Computed values

Task: estimate the r2SCAN+rVV10 result for Cr2O5 (space group #59).
Answer: theoretical energy band gap 1.33 eV

Task: estimate the HSE06 result for AuInCl4 (space group #14).
Answer: theoretical energy band gap 2.93 eV

Q: What does DD-r2SCANH give for hexagonal Li2O2 (space group #194)?
A: The theoretical energy band gap is 6.88 eV.
Experimentally, Li2O2 (P63/mmc) has an optical gap of 3.0 eV (powder, 295 K, UV/Vis diffuse reflectance).

Task: estimate the HSE06 result for SrCrO4 (space group #88).
Answer: theoretical energy band gap 3.85 eV
In the lab, SrCrO4 (P21/c) shows a band gap of 2.44 eV (powder, UV-visible diffuse reflectance).

Q: What does r²SCAN give for Sr4Ni2V2O11 (space group #155)?
A: The theoretical energy band gap is 1.81 eV.

Q: What does r2SCAN+rVV10 give for LiGdN2H2 (space group #166)?
A: The theoretical energy band gap is 2.33 eV.

Q: What does HSE06 give for Sm3AuO6 (space group #2) (remark: 4f levels left out)?
A: The theoretical energy band gap is 3.58 eV.

Q: What does HSE06 give for cinnabar HgTe?
A: The theoretical energy band gap is 0.96 eV.
When HgTe (phase not stated) is measured, the band gap is 0.0 eV (zero-gap material).

Task: estimate the HSE06+D3 result for BiCdO2Cl (space group #99).
Answer: theoretical energy band gap 3.03 eV

Task: estimate the an optimally tuned hybrid with spin-orbit coupling result for Cs2NaScI6 (space group Fm-3m).
Answer: theoretical energy band gap 4.73 eV
In the lab, Cs2NaScI6 (Fm-3m) shows an optical gap of 3.1 eV (powder, diffuse reflectance).

Task: estimate the DD-r2SCANH with spin-orbit coupling result for CuAlO2 (space group I-4m2).
Answer: theoretical energy band gap 3.95 eV

Q: What does an optimally tuned hybrid with spin-orbit coupling give for AcTaO4 (space group I41/a)?
A: The theoretical energy band gap is 7.34 eV.

Q: What does DD-RSH-CAM with spin-orbit coupling give for GaAl3P4 (space group P21)?
A: The theoretical energy band gap is 2.65 eV.

Task: estimate the HSE06 result for Na3BO3 (space group #176).
Answer: theoretical energy band gap 4.45 eV

Q: What does PBE give for Cr(OH)3 (space group #157)?
A: The theoretical energy band gap is 1.83 eV.
Experimentally, Cr(OH)3 (phase not stated) has an optical gap of 2.45 eV (passive film grown on Cr at low potential, composition inferred, photocurrent spectroscopy).

Task: estimate the an optimally tuned hybrid with spin-orbit coupling result for β-Cu2HgI4 (space group I-42m).
Answer: theoretical energy band gap 1.95 eV
In the lab, Cu2HgI4 (I-42m) shows a band gap of 1.96 eV (film, optical measurement).

Q: What does r²SCAN give for Cu3MnCr4O12 (space group #204)?
A: The theoretical energy band gap is 0.00 eV.

Task: estimate the r2SCAN+rVV10 result for Zr2O3Te (space group #129).
Answer: theoretical energy band gap 1.00 eV

Q: What does HSE06 give for Y2Hf2O7 (space group Cmmm)?
A: The theoretical energy band gap is 3.51 eV.

Q: What does HSE06 give for K2CuAuBr6 (space group #14)?
A: The theoretical energy band gap is 0.78 eV.

Q: What does HSE06 give for CsAuBr2 (space group I4/mcm)?
A: The theoretical energy band gap is 4.09 eV.

Q: What does PBEsol give for Li2Ag4O3 (space group #12)?
A: The theoretical energy band gap is 0.99 eV.

Q: What does HSE06 give for LuAlO3 (space group #167)?
A: The theoretical energy band gap is 6.96 eV.

Q: What does HSE06 give for Ac2BeO4 (space group #12)?
A: The theoretical energy band gap is 5.19 eV.

Q: What does TASK give for Rb2LiAlF6 (space group #164)?
A: The theoretical energy band gap is 11.20 eV.

Q: What does r2SCAN+rVV10 give for Li3N (space group #225)?
A: The theoretical energy band gap is 4.43 eV.
Experiment gives Li3N (P6/mmm) a band gap of 2.2 eV (300 K).

Task: estimate the HSE06 result for Pb2BiO2(AsO4) (space group #36).
Answer: theoretical energy band gap 3.83 eV

Task: estimate the r²SCAN result for Sr3Sc2P4 (space group #15).
Answer: theoretical energy band gap 1.78 eV

Q: What does HSE06 give for Li2MgSi (space group #216)?
A: The theoretical energy band gap is 0.46 eV.

Q: What does DD-RSH-CAM with spin-orbit coupling give for Cs2TlCl3 (space group #164)?
A: The theoretical energy band gap is 5.88 eV.

Q: What does HSE06 give for BiGaO3 (space group #8)?
A: The theoretical energy band gap is 3.15 eV.

Q: What does DD-RSH-CAM with spin-orbit coupling give for LiBaSb (space group P63/mmc)?
A: The theoretical energy band gap is 1.13 eV.